DFT results

GaNaGeSe4 in I-4, no. 82; r2SCAN+rVV10; calculated band gap 2.40 eV
(0001)-oriented DyTlTe2 surface in R-3m, no. 166, same facet, different termination; r2SCAN+rVV10 (remark: may be polar); surface energy γ 0.72 J/m²
NiCuTe in P4/nmm, no. 129; r2SCAN; calculated band gap 0.00 eV
(130)-oriented AlZrHf2N surface in Cmcm, no. 63; r2SCAN; vacuum work function 3.86 eV
(001)-oriented Ac2Ba2GeS3 surface in Pmma, no. 51; r2SCAN+rVV10; vacuum work function 1.85 eV
WMgN2 in P6_3/mmc, no. 194; HSE06; calculated band gap 1.61 eV
CaHfO3 (calcium hafnium oxide) in R-3, no. 148; LDA; total magnetic moment per atom 0.00 Bohr magnetons per atom
Cu2MoTe4 in I-43m; r2SCAN; shear elastic modulus 8 GPa; elastic modulus 21 GPa
Lu2S3 (lutetium sesquisulfide) in R-3c, no. 167, (0001) facet; the study of adsorption in HSE06+D4 (starting from r2SCAN's structures); HSE06-D4 adsorption energy of CO -0.22 eV
Lu4CaTlNaO8 in P2/c, no. 13; r2SCAN; shear elastic modulus 35 GPa; elastic modulus 91 GPa
UPb3O6 in C2/c, no. 15; r2SCAN; mass per unit volume 8.84 g/cc; decomposition energy (negative if stable) 29 meV/atom; cohesive energy Ec 5.19 eV atom⁻¹
K2OsO4 (potassium osmate(VI)) in I4/mmm, no. 139, (001) facet; r2SCAN; surface energy γ 0.21 J/m²
HfY2O5 in C2/c, no. 15; r2SCAN; bulk modulus B 101 GPa
LiGaO2 (lithium metagallate) in I4_1/amd, no. 141; HSE06; calculated minimum vertical gap between the valence and conduction bands 5.65 eV; mass per unit volume 5.22 g/cc; decomposition energy (negative if stable) 83 meV/atom; vs measured: LiGaO2 (Pna21): band gap = 5.6 eV (powder, optical band gap); LiGaO2 (orthorhombic, Pna21): density = 4.17 g/cm³ (single crystal)
CsPd2As2 in C2/m, (001) surface; PBEsol; surface energy γ 0.28 J/m²
(100)-oriented Al3Ba surface in Cmcm, no. 63; r2SCAN; surface energy γ 0.75 J/m²
Ga2Ta in Cmcm, no. 63; r2SCAN; shear elastic modulus 97.4 GPa; elastic modulus 241 GPa
Al2HfLi in Fm-3m, no. 225; PBEsol; shear elastic modulus 20 GPa; elastic modulus 54 GPa
HfAgBa2AsO3 in P4/nmm, no. 129; r2SCAN; total magnetic moment per atom 0.00 Bohr magnetons per atom
MgCs2S3 in C2/m, no. 12; r2SCAN+rVV10; total magnetic moment per atom 0.00 Bohr magnetons per atom
ScRbF4 in Pmmn, no. 59; r2SCAN; mass per unit volume 3.46 g/cc; decomposition energy (negative if stable) 23 meV/atom; cohesive energy Ec 5.24 eV atom⁻¹
In26AgAs26I in R3m, no. 160; HSEsol; calculated band gap 0.19 eV
(11-20)-oriented Cd2Sr4As2Se3 surface in P-3m1, no. 164; r2SCAN+rVV10; surface energy γ 0.90 J/m²
TaPt3 in P21/m, (001) surface; r2SCAN; vacuum work function 5.07 eV